DFT results

1. ordered Ta0.5Nb0.5Co2Al3 [I4/mmm, No. 139]: BEEF-vdW atomic volume 13.3 Å3/atom
2. CsBrF [I4/mmm, No. 139]: DFT-LDA computed band gap 2.50 eV
3. Ta2MnFeRu4 [I4/mmm, No. 139]: PBEsol+DMFT maximum PM-phase persistent d-shell moment 3.630 Bohr magnetons, maximum instantaneous local moment of a d shell 3.795 Bohr magnetons
4. RbCu2VS4 [Ama2, No. 40], +4.5% shear strain between [100] and [010]: HSE06 hybrid DFT computed minimum vertical band gap 2.268 eV, strain-induced change in total energy 0.904 meV/atom, shear stress 0.276 GPa; vs experimental value: unstrained RbCu2VS4 (Ama2): band gap 1.45 eV (optical measurement)
5. PtAg3 [Pm-3m, No. 221], -1% biaxial strain in the (111) plane: r2SCAN meta-GGA softest optical mode frequency at q = 0 (negative if unstable) 111.9 cm^-1
6. AlBAs2 [R3m, No. 160], -1% uniaxial strain along [1-100]: HSE06 hybrid DFT computed minimum vertical band gap 1.391 eV, strain-induced change in total energy 0.947 meV/atom, tension-positive uniaxial stress -1.659 GPa
7. defect chalcopyrite zinc indium telluride: DD-r2SCANH computed minimum vertical band gap 1.916 eV; vs experimental value: smallest direct gap 1.87 eV (reflectivity)
8. β-moly disilicide [P6222, No. 180], +2.4% biaxial strain in the (10-10) plane: r2SCAN meta-GGA atomic volume 13.8 Å3/atom; vs experimental value: unstrained MoSi2 (I4/mmm): volume 13.42 Å³/atom (diffraction)
9. Al4PNSb2 [Amm2]: r2SCAN meta-GGA atomic volume 21.1 Å3/atom
10. B2 MnPd [Pm-3m], -1% biaxial strain in the (110) plane: mBEEF (remark: not the ground state) magnetic moment per atom 2.32 μB/atom
11. full-Heusler MnCo2Sn, +2.25% shear strain between [110] and [001]: HSE06 hybrid DFT (remark: doubtful) softest optical mode frequency at q = 0 (negative if unstable) 147.7 cm^-1
12. PtCoO2 [R-3m, No. 166]: rSCAN electronic DOS in a window of about ±0.2 eV centered on the Fermi energy 0.129 states/eV per atom
13. ordered In0.5Ga0.5BN2 [Amm2, No. 38]: vdW-DF-C09 (remark: doubtful: it includes the strain energy of another functional's geometry) heat of formation -0.57 eV atom⁻¹
14. orthorhombic MgSiN2 [Pna21], -1.2% uniaxial strain along [100]: DFT (PBEsol) (remark: without LO-TO splitting) highest Γ-point phonon frequency 948 cm^-1; vs experimental value: unstrained MgSiN2 (wurtzite-derived orthorhombic, Pna21): highest zone-centre phonon 1026 cm⁻¹ (powder, Raman)
15. Cr2TiNbHf2N6 [C2]: DFT (PBEsol) ν_VRH 0.295, longitudinal wave velocity of the polycrystalline aggregate 6.806 km s⁻¹, isotropic aggregate V_S 3.668 km s⁻¹, elastic-constant Debye temperature T_D 564.9 K
16. SrC6 [R-3m, No. 166]: vdW-DF3-opt1 atomic volume 11.3 Å3/atom